Task: estimate the r²SCAN+rVV10 result for Be₂SbO₂ [P2₁/c].
Answer: atomic volume 15.1 A^3/atom

Task: estimate the r²SCAN result for TaNi₄P₂ [P4₂/mnm].
Answer: atomic volume 11.5 A^3/atom

Task: estimate the r²SCAN result for copper strontium tin selenide [Ama2].
Answer: atomic volume 25.1 A^3/atom

Task: estimate the r²SCAN result for BeCN₂ [Pc] (spin polarization neglected).
Answer: atomic volume 9.3 A^3/atom

Q: What does r²SCAN give for Na2Ga2O3 [C2/m]?
A: The atomic volume is 13.1 A^3/atom.

Task: estimate the r²SCAN+rVV10 result for DyLuS₃ [R32].
Answer: atomic volume 24.3 A^3/atom

Q: What does GGA-PBE give for LaHf₄TaO₁₂ [Imm2]?
A: The atomic volume is 15.1 A^3/atom.

Task: estimate the r²SCAN result for C14 VBe2 [P63/mmc] (no spin).
Answer: atomic volume 9.6 A^3/atom

Task: estimate the r²SCAN result for germanium tetrachloride [I4̄3m].
Answer: atomic volume 37.9 A^3/atom
In the lab, GeCl4 (P21/c) shows a volume of 29.76 Å³/atom (193 K, diffraction).

Task: estimate the GGA-PBE result for SmPd5Si [P4/mmm].
Answer: atomic volume 17.0 A^3/atom

Task: estimate the r²SCAN+rVV10 result for CsSbTe₂ [R3̄m].
Answer: atomic volume 38.8 A^3/atom

Task: estimate the HSE result for Na₂H₂F₃(HF₂) [Cm].
Answer: atomic volume 11.8 A^3/atom

Q: What does r²SCAN+rVV10 give for Cs₂PdI₄Cl [Amm2]?
A: The atomic volume is 40.3 A^3/atom.

Task: estimate the r²SCAN+rVV10 result for Cu2(OH)Cl3 [P-1].
Answer: atomic volume 16.6 A^3/atom

Q: What does r²SCAN give for ScNbCo₄Be₂ [P4/mmm]?
A: The atomic volume is 11.8 A^3/atom.

Q: What does r²SCAN+rVV10 give for RaSr₂Bi₂ [Pnma]?
A: The atomic volume is 42.6 A^3/atom.

Task: estimate the GGA-PBE result for ZrW4C5 [R-3m].
Answer: atomic volume 10.9 A^3/atom

Q: What does r²SCAN+U give for CsCr(SO4)2 [C2/m]?
A: The atomic volume is 15.1 A^3/atom.

Q: What does r²SCAN give for GdCdAl₃ [I4mm]?
A: The atomic volume is 20.8 A^3/atom.

Q: What does r²SCANh give for La₃W₂N₇ [Fmm2]?
A: The atomic volume is 13.9 A^3/atom.

Task: estimate the r²SCAN+rVV10 result for SrSnF₄ [P4/nmm].
Answer: atomic volume 15.3 A^3/atom

Q: What does r²SCAN+U give for perovskite neodymium manganite?
A: The atomic volume is 12.1 A^3/atom.
As measured, it has a volume of 11.95 Å³/atom (diffraction).

Q: What does GGA-PBE give for Lu₂RuC₂ [Pnma]?
A: The atomic volume is 15.1 A^3/atom.

Task: estimate the GGA-PBE result for Ta₅W₃Mo₄N₄ [P4mm].
Answer: atomic volume 13.5 A^3/atom

Q: What does GGA-PBE give for scheelite-type cesium perrhenate (spin polarization neglected)?
A: The atomic volume is 23.0 A^3/atom.

Task: estimate the HSE result for ZnBe₃Se₄ [I4̄2m].
Answer: atomic volume 18.4 A^3/atom

Q: What does r²SCAN give for ordered Ge₀.₂₅Si₀.₇₅O₂ [P4̄]?
A: The atomic volume is 15.0 A^3/atom.

Task: estimate the r²SCAN result for CaCoIr₂B₂ [Cmmm].
Answer: atomic volume 12.4 A^3/atom

Q: What does r²SCAN+rVV10 give for CdZn₂Se₃ [Cc] (spin polarization neglected)?
A: The atomic volume is 24.2 A^3/atom.

Q: What does r²SCAN give for Hg [Pm-3m]?
A: The atomic volume is 27.2 A^3/atom.
As measured, Hg (P21/c) has a volume of 45.13 Å³/atom (diffraction).

Q: What does r²SCAN+rVV10 give for magnesium hexafluorozirconate [R3̄]?
A: The atomic volume is 13.7 A^3/atom.

Q: What does r²SCAN give for Sr₂Mn₂FeCuP₄ [Pccm]?
A: The atomic volume is 18.9 A^3/atom.